## LiCa2LuTi4O12 (I4/mmm), at 4 GPa
PET-OMat-S+D3(BJ) (machine-learned potential) results
V/N: 11.1 A^3/atom

## trigonal Mn5Na4O12 (P-3)
PBE+U results
V/N: 10.8 A^3/atom

## Cu3Au-type Ni3Pt
DFT-PBE results
V/N: 12.2 A^3/atom

## rhombohedral copper gallium sulfide (R-3m), +3% biaxial strain in the (0001) plane
DFT (LDA) results
V/N: 15.5 A^3/atom
measured: unstrained CuGaS2 (I-42d): volume 18.72 Å³/atom (diffraction)

## orthorhombic Ta2NbZrSi4 (Pmmm), at 6 GPa
DFT-PBEsol results
V/N: 15.4 A^3/atom

## trigonal scandium iodide (P-31m)
DFT (LDA) results
V/N: 34.8 A^3/atom

## SrRuO3 (P4/mbm)
MACE-MPA-0 (machine-learned potential) results
V/N: 12.6 A^3/atom
measured: SrRuO3 (Pnma): volume 12.08 Å³/atom (diffraction)

## hcp lithium, +2% uniaxial strain along [11-20]
DFT-PBE results
V/N: 20.2 A^3/atom
measured: unstrained Li (P63/mmc): volume 21.34 Å³/atom (78 K, diffraction)

## La2ReO5 (I4/m), -1% uniaxial strain along [110]
DFT-PBEsol results
V/N: 14.7 A^3/atom

## rock-salt HfN (Fm-3m)
DFT-r2SCAN results
V/N: 11.6 A^3/atom
measured: volume 11.53 Å³/atom (diffraction)

## tetragonal CuMgO2 (P4/mmm)
PBE+D3(BJ) results
V/N: 10.0 A^3/atom

## hexagonal boron nitride (P-6m2), +1% biaxial strain in the (0001) plane
rev-vdW-DF2 results
V/N: 9.1 A^3/atom
measured: unstrained BN (F-43m): volume 5.91 Å³/atom (diffraction)

## orthorhombic Sn2YKO6 (Amm2), started as Amm2
MACE-MPA-0 (machine-learned potential) results
V/N: 13.7 A^3/atom

## TiOHCl (Pmm2), +1.6% biaxial strain in the (001) plane
MACE-MPA-0 (machine-learned potential) results
V/N: 13.2 A^3/atom

## orthorhombic GeSiO4 (Cmmm)
PET-OMAD-S+D3(BJ) (machine-learned potential) results
V/N: 8.5 A^3/atom

## orthorhombic Al2SbAs (Pmn2_1)
DFT-PBE results
V/N: 26.8 A^3/atom